DFT results

HSE06, on the structure from HSEsol run on Be4ZnMgN4 (space group R3m, rhombohedral) finished: ε_∞ (HSE06) = 4.75
r2SCAN+rVV10 run on VBeCsO4 (space group P-3m1, trigonal) finished: net magnetization = 0.00 μB/atom
DFT (r2SCAN) run on BeLi2H4 (space group R-3, rhombohedral) finished: calculated smallest valence-to-conduction band separation at the same k-point = 5.18 eV
DD-RSH-CAM run on (NH4)2S4 (space group I-42d) finished: calculated DD-RSH-CAM E_g(min. direct) − E_g(fundamental) = 0.00 eV
DFT (r2SCAN) run on Zn4Pd3 (space group C2/m, monoclinic) finished: atomic volume = 14.0 Å^3/atom
r2SCAN+U run on VO (space group R-3m, rhombohedral) finished: ρ = 5.53 g/cm3, energy above the lowest-energy combination of other phases = 34 meV atom⁻¹ [experimental value: VO (rock-salt, Fm-3m): density 5.758 g/cm³ (287 K)]
r2SCAN+rVV10 run on MnNi3Be4 (space group R-3m) finished: net magnetization = 0.00 μB/atom
r2SCAN+rVV10 run on LuLi4As2 (space group R-3m, rhombohedral) finished: B_0 = 54 GPa
r2SCAN+U run on Lu2Cr2O7 (space group I41/a) finished: maximum on-site magnetic moment = 1.75 μB, magnetic polarization J = 0.39 T, energy gain of the FM state over the most stable alternative spin configuration = 26 meV per magnetic atom
DFT (r2SCAN) run on In2PS (space group Amm2, orthorhombic) finished: net magnetization = 0.00 μB/atom
DFT (r2SCAN) run on NiMn3N (space group P4/mmm, tetragonal) finished: formation energy per atom = -0.25 eV/atom
DFT (PBE) run on Gd2EuCaO5 (space group Cmcm, orthorhombic) finished: maximum on-site magnetic moment = 6.73 μB, magnetic polarization J = 0.00 T, absolute value of the spin polarization at E_F = 0.0 %, energy gain of the FM state over the most stable alternative spin configuration = -13 meV per magnetic atom
r2SCAN+rVV10 run on AgRuF6 (space group P42/mcm) (remark: the magnetic order is undecided) finished: maximum on-site magnetic moment = 1.60 μB, magnetic polarization J = 0.00 T, energy gain of the FM state over the most stable alternative spin configuration = 0.0 meV per magnetic atom
an optimally tuned hybrid (PBE-based, with a spin-orbit correction) run on AgLaO2 (space group R-3m, rhombohedral) finished: offset of the lowest direct gap above the band gap, calculated with the optimally tuned hybrid = 0.00 eV
DFT (r2SCAN) run on VOF (space group P4_12_12, tetragonal) finished: atomic volume = 10.9 Å^3/atom
r2SCAN+U run on MgNi4O8 (space group R-3m) finished: ρ = 4.76 g/cm3
PBEsol against the same structure run on SnAuY (space group P6_3mc, hexagonal), compare: structure finished: PBEsol energy above the lower-energy polymorph reported for this attempt = 23 meV atom⁻¹
DFT (r2SCAN) run on Sr3N2Te (space group Pnma, orthorhombic) finished: atomic volume = 25.0 Å^3/atom
r2SCAN+rVV10 run on MoBi2O5I2 (space group Amm2, orthorhombic) finished: atomic volume = 22.2 Å^3/atom
r2SCAN, for the best-conducting or the mean polarisation run on Ni5Sr (space group P6/mmm, hexagonal), wavelength: 633, thickness: 10 finished: first plasmon energy E_p (best-conducting or mean polarisation) = 7.48 eV
r2SCAN+rVV10 run on Cs2Hg3S4 (space group Ibam) finished: atomic volume = 29.0 Å^3/atom [experimental value: volume 29.19 Å³/atom (293 K, diffraction)]
hybrid DFT (HSE06) run on Cd2Bi2Se5 (space group P-3m1, trigonal) finished: calculated smallest valence-to-conduction band separation at the same k-point = 0.76 eV
r2SCAN+U+rVV10 run on α-CrSr2O4 finished: ρ = 5.35 g/cm3, energy above the lowest-energy combination of other phases = -16 meV atom⁻¹
r2SCAN+rVV10 run on BiLi2Na (space group Fm-3m, cubic) finished: atomic volume = 20.7 Å^3/atom